DFT results

* La₂YGa₃N₆ (C2): HSE06 volume 14.6 Å³/atom
* Ta₃TeI₇ (P6₃mc): SevenNet-0+D3(BJ) (machine-learned potential) volume 31.3 Å³/atom
* WRu3Ge2 (P4/mmm): PBEsol volume 13.7 Å³/atom
* BiIn₂SbTe₆ (Pm): HSE06+D3 volume 32.3 Å³/atom
* ordered Mn₂Ga₀.₅Al₂.₅ (C2/m): r2SCAN+rVV10 volume 15.0 Å³/atom
* Sc₃Pd₂ (P4/mmm): PBEsol volume 18.7 Å³/atom
* Mo₃WSe₄S₄ (Cm): rVV10 volume 20.0 Å³/atom
* Bi₃O₄Cl (P4/mmm): PBEsol volume 17.1 Å³/atom; vs measured: Bi3O4Cl (C2/c): volume = 18.66 Å³/atom (293 K, diffraction)
* Ni₃Sn₂Sb (Cmcm): PET-OMat-S (machine-learned potential) volume 17.4 Å³/atom
* CuSn₄ (Ccce): HSE06 volume 24.0 Å³/atom
* LiVF₆ (C2/m): CHGNet 0.3.0+D3(BJ) (machine-learned potential) volume 12.8 Å³/atom
* PdAu (Pmma): MACE-MPA-0 (machine-learned potential) volume 16.9 Å³/atom